Computed values

AlAsS2Se2 in No. 81 was studied in PBE+D3(BJ), where its mass per unit volume equals 3.464 g/cm3, its ⟨d_NN⟩ equals 2.290 angstrom, its cell length a equals 6.102 angstrom, its c-axis length equals 8.342 angstrom and its As–neighbour distance averaged over the 4 closest atoms equals 2.307 angstrom.

ordered SnTe0.25S0.25Se0.5 in No. 123 (2 + 2 superlattice) was studied in PBE (remark: doubtful: differences from other cells or methods may come from unequal k-meshes, smearings or other settings), where its mass per unit volume equals 5.819 g/cm3, its ⟨d_NN⟩ equals 2.970 angstrom, its cell length a equals 4.308 angstrom, its S–neighbour distance averaged over the 6 closest atoms equals 2.996 angstrom and its Te–neighbour distance averaged over the 6 closest atoms equals 3.097 angstrom.

SnZrGeSiO8 in No. 6 (2 + 2 superlattice) was studied in PBEsol, where its mass per unit volume equals 5.774 g/cm3, its ⟨d_NN⟩ equals 1.906 angstrom, its cell length a equals 9.058 angstrom, its b lattice parameter equals 3.024 angstrom, its c-axis length equals 9.211 angstrom and its lattice parameter β (conventional cell) equals 90.48 °.

ordered GeS0.5Te0.25Se0.25 in No. 6 (2 + 2 superlattice) was studied in rVV10, where its mass per unit volume equals 4.633 g/cm3, its ⟨d_NN⟩ equals 2.532 angstrom, its cell length a equals 4.574 angstrom, its b lattice parameter equals 3.919 angstrom, its c-axis length equals 22.44 angstrom and its lattice parameter β (conventional cell) equals 90.11 °.

In2NAs in P-4m2 was studied in PBEsol, where its mass per unit volume equals 6.254 g/cm3, its ⟨d_NN⟩ equals 2.325 angstrom, its cell length a equals 3.905 angstrom, its c-axis length equals 5.547 angstrom and its As–neighbour distance averaged over the 4 closest atoms equals 2.568 angstrom.

Within PBEsol, ScBN2 in No. 156 is found to have a mass per unit volume of 3.481 g/cm3, a ⟨d_NN⟩ of 1.688 angstrom, a cell length a of 3.044 angstrom, a c-axis length of 4.980 angstrom and a Sc–neighbour distance averaged over the 4 closest atoms of 2.008 angstrom.

Within PBE, ordered In0.5Al0.25Ga0.25P0.5As0.5 in No. 1 (2 + 2 superlattice) is found to have a mass per unit volume of 4.466 g/cm3, a ⟨d_NN⟩ of 2.467 angstrom, a cell length a of 7.157 angstrom, a b lattice parameter of 7.168 angstrom, a c-axis length of 8.268 angstrom and a Ga–neighbour distance averaged over the 4 closest atoms of 2.487 angstrom.

ordered Sn0.5Ge0.5Se0.5S0.5 in No. 8 (2 + 2 superlattice) was studied in PBEsol, where its mass per unit volume equals 5.345 g/cm3, its ⟨d_NN⟩ equals 2.605 angstrom, its cell length a equals 5.740 angstrom, its b lattice parameter equals 5.697 angstrom, its c-axis length equals 11.49 angstrom and its lattice parameter β (conventional cell) equals 90.83 °.

Within PBE, CuAu-ordered Ga2SbAs in P-4m2 (1 + 1 superlattice) is found to have a mass per unit volume of 5.184 g/cm3, a ⟨d_NN⟩ of 2.569 angstrom, a cell length a of 4.240 angstrom, a c-axis length of 5.990 angstrom, a Sb–neighbour distance averaged over the 4 closest atoms of 2.652 angstrom and an As–neighbour distance averaged over the 4 closest atoms of 2.541 angstrom.

Within rev-vdW-DF2, ordered W0.5Mo0.5STe in No. 156 is found to have a mass per unit volume of 7.828 g/cm3, a ⟨d_NN⟩ of 2.532 angstrom, a cell length a of 3.347 angstrom, a c-axis length of 13.10 angstrom and a S–neighbour distance averaged over the 3 closest atoms of 2.435 angstrom.

Within PBEsol, ordered ZnSe0.5S0.5 in No. 156 (2 + 2 superlattice) is found to have a mass per unit volume of 4.825 g/cm3, a ⟨d_NN⟩ of 2.360 angstrom, a cell length a of 3.884 angstrom, a c-axis length of 12.73 angstrom, a S–neighbour distance averaged over the 4 closest atoms of 2.347 angstrom and a Se–neighbour distance averaged over the 4 closest atoms of 2.418 angstrom.

Si6GeCSn4 in No. 7 (2 + 2 superlattice) was studied in PBEsol, where its mass per unit volume equals 4.614 g/cm3, its ⟨d_NN⟩ equals 2.260 angstrom, its cell length a equals 5.748 angstrom, its b lattice parameter equals 7.310 angstrom, its c-axis length equals 13.60 angstrom and its lattice parameter β (conventional cell) equals 113.5 °.

Within PBE, BiPtDy in No. 216 is found to have a mass per unit volume of 12.08 g/cm3, a ⟨d_NN⟩ of 2.935 angstrom, a cell length a of 6.779 angstrom and a Dy–neighbour distance averaged over the 4 closest atoms of 2.935 angstrom. Measurements on it find a = 6.644 Å (single crystal).

PbLa3 in No. 221 was studied in PBEsol, where its mass per unit volume equals 8.353 g/cm3, its ⟨d_NN⟩ equals 3.526 angstrom, its cell length a equals 4.987 angstrom and its La–neighbour distance averaged over the 12 closest atoms equals 3.526 angstrom.

Hg2CdZnMg2Te6 in No. 31 (2 + 2 superlattice) was studied in r2SCAN, where its mass per unit volume equals 5.727 g/cm3, its ⟨d_NN⟩ equals 2.763 angstrom, its cell length a equals 4.571 angstrom, its b lattice parameter equals 9.194 angstrom, its c-axis length equals 19.23 angstrom and its Cd–neighbour distance averaged over the 4 closest atoms equals 2.834 angstrom.

Ag4ThLa in No. 191 (2 + 2 superlattice) was studied in r2SCAN, where its mass per unit volume equals 9.312 g/cm3, its ⟨d_NN⟩ equals 2.956 angstrom, its cell length a equals 4.829 angstrom, its c-axis length equals 14.17 angstrom, its Th–neighbour distance averaged over the 14 closest atoms equals 3.286 angstrom and its La–neighbour distance averaged over the 14 closest atoms equals 3.390 angstrom.

Sc2O3 in P-3m1 was studied in PBEsol, where its mass per unit volume equals 4.239 g/cm3, its ⟨d_NN⟩ equals 2.093 angstrom, its cell length a equals 3.356 angstrom, its c-axis length equals 5.538 angstrom and its Sc–neighbour distance averaged over the 7 closest atoms equals 2.200 angstrom. Measurements on Sc2O3 (body-centred cubic, Ia-3) find a density of 3.864 g/cm³.

Within PBE, GaNb6Sb in No. 200 (1 + 1 superlattice) is found to have a mass per unit volume of 8.640 g/cm3, a ⟨d_NN⟩ of 2.694 angstrom, a cell length a of 5.241 angstrom, a Ga–neighbour distance averaged over the 12 closest atoms of 2.929 angstrom and a Sb–neighbour distance averaged over the 12 closest atoms of 2.931 angstrom.

Within PBEsol, BiCa2 in No. 139 is found to have a mass per unit volume of 4.984 g/cm3, a ⟨d_NN⟩ of 3.230 angstrom, a cell length a of 4.785 angstrom, a c-axis length of 16.83 angstrom and a Ca–neighbour distance averaged over the 5 closest atoms of 3.360 angstrom. In experiments on it, a = 4.72, c = 16.54 Å (diffraction).

Within PBEsol, VTaCN in No. 25 (2 + 2 superlattice) is found to have a mass per unit volume of 10.76 g/cm3, a ⟨d_NN⟩ of 2.126 angstrom, a cell length a of 2.895 angstrom, a b lattice parameter of 11.04 angstrom, a c-axis length of 4.983 angstrom and a N–neighbour distance averaged over the 6 closest atoms of 2.164 angstrom.

Within r2SCAN, C15 V2Hf in No. 227 is found to have a mass per unit volume of 9.612 g/cm3, a ⟨d_NN⟩ of 2.726 angstrom, a cell length a of 7.291 angstrom and a Hf–neighbour distance averaged over the 16 closest atoms of 3.056 angstrom. In the lab, V2Hf (Fd-3m) shows a density of 9.3 g/cm³ (Laves C15) and a = 7.382 Å (polycrystal, 295 K, powder X-ray diffraction).

Within r2SCAN, PbSnSeS in No. 123 is found to have a mass per unit volume of 6.711 g/cm3, a ⟨d_NN⟩ of 2.997 angstrom, a cell length a of 4.239 angstrom, a c-axis length of 6.017 angstrom and a S–neighbour distance averaged over the 6 closest atoms of 3.001 angstrom.

ordered AgGaSe0.5S0.5Te in No. 156 (2 + 2 superlattice) was studied in PBEsol, where its mass per unit volume equals 7.047 g/cm3, its ⟨d_NN⟩ equals 2.714 angstrom, its cell length a equals 3.776 angstrom, its c-axis length equals 27.54 angstrom, its Se–neighbour distance averaged over the 6 closest atoms equals 2.724 angstrom and its S–neighbour distance averaged over the 6 closest atoms equals 2.657 angstrom.

In2AgAu in No. 51 was studied in PBEsol, where its mass per unit volume equals 10.13 g/cm3, its ⟨d_NN⟩ equals 2.822 angstrom, its cell length a equals 5.640 angstrom, its b lattice parameter equals 4.421 angstrom, its c-axis length equals 7.029 angstrom and its In–neighbour distance averaged over the 6 closest atoms equals 2.829 angstrom.